NaCl-type calcium monosulfide, (001)-plane biaxial strain: -0.75%; PET-OMAD-S+D3(BJ) (machine-learned potential); strain energy: 1.300 meV atom⁻¹; ⟨σ$_∥$⟩ (tension positive): -1.329 GPa
zinc-blende indium mononitride; PBEsol; polycrystalline shear modulus in the Voigt-Reuss-Hill approximation: 52.70 GPa; modulus of elasticity (Hill average): 139.9 GPa; single-crystal elastic constant C11: 172.3 GPa; single-crystal elastic constant C12: 116.3 GPa; single-crystal elastic constant C44: 80.33 GPa; highest Gamma-point phonon wavenumber of the calculated cell: 560.5 1/cm
HfGeO$_4$ (hafnium germanate) in Cmmm; MS2; calculated band gap: 1.9 eV
zinc-blende CdS in F-43m; PET-OMAD-S (machine-learned potential); volume: 25 Å3/atom; vs measured: volume 24.81 Å³/atom (diffraction)
fcc Ir in Fm-3m; PET-OMAD-S (machine-learned potential); bulk modulus: 386 GPa; vs measured: bulk modulus 370 GPa (fcc)
AlN (aluminium nitride), (0001)-plane biaxial strain: -2%; PBE; volume: 10 Å3/atom; vs measured: unstrained AlN (P63mc): volume 10.43 Å³/atom (diffraction)
HfSiC$_2$ in P$\bar{4}$m2; PBE; single-crystal elastic constant C44: 31.47 GPa; polycrystalline Poisson's ratio ν (Hill average): 0.373; longitudinal wave velocity of the polycrystalline aggregate: 5.698 km/s; polycrystalline transverse sound velocity: 2.568 km/s; Debye temperature derived from elastic moduli: 366.1 K
ordered Na$_{0.75}$Li$_{0.25}$Cl in Pm$\bar{3}$m; GW (G0W0@PBE); calculated band gap: 8.1 eV
InBNSb in R3m; PBEsol; longitudinal wave velocity of the polycrystalline aggregate: 5.032 km/s; polycrystalline transverse sound velocity: 2.763 km/s; Debye temperature derived from elastic moduli: 356.1 K
CdAs$_2$O$_6$ (cadmium metaarsenate) in P$\bar{3}$1m, under 1.5 GPa pressure; PET-OMat-S (machine-learned potential); lowest optical phonon frequency at Γ (imaginary shown as negative): 128.9 1/cm; κ$_l$,avg (300 K): 9.706 W/(m K); 300 K lattice thermal conductivity (LTC) transverse to the c axis: 12.04 W/(m K); κ$_L$ along the c axis at 300 K: 5.045 W/(m K); average κ$_L$ at 300 K (isotopically pure): 9.828 W/(m K)
AgLa in Pm$\bar{3}$m; PBEsol; bulk modulus: 58 GPa; vs measured: bulk modulus 48.9 GPa (270 K, from measured elastic constants)
ceria (ceric oxide), (001)-plane biaxial strain: -1.5%; PBEsol; lowest optical phonon frequency at Γ (imaginary shown as negative): 295.5 1/cm
ZnGeN$_2$ (zinc germanium dinitride) in R$\bar{3}$m; PET-MAD-S 1.6+D3(BJ) (machine-learned potential); bulk modulus: 225 GPa
rock-salt CsCl in Fm-3m; PBEsol; density: 3.404 g/cc; mean nearest-neighbour (NN) spacing: 3.450 Å; a-axis length: 6.900 Å; ⟨d⟩ from the Cs site to its 6 NNs: 3.450 Å; vs measured: density 3.23 g/cm³ (halite type, high-temperature phase), a = 7.1 Å (β (B1), above 730 K)
HfTiCN in P4/mmm, on the lattice of HfZrCN; PBEsol; basal-plane ρ$_e$-ph at 300 K: 30.57 μΩ cm; e-ph resistivity at 300 K (I ∥ c): 28.12 μΩ cm; electron-phonon coupling parameter: 0.730; electronic mean free path at T = 300 K: 4.005 nm
elemental gallium-I, uniaxially strained by +1% along [100], zero transverse strain; PBEsol; mean nearest-neighbour (NN) spacing: 2.487 Å; shortest Ga–neighbor distance in the first coordination shell: 2.487 Å; maximum first-shell bond length around gallium: 2.797 Å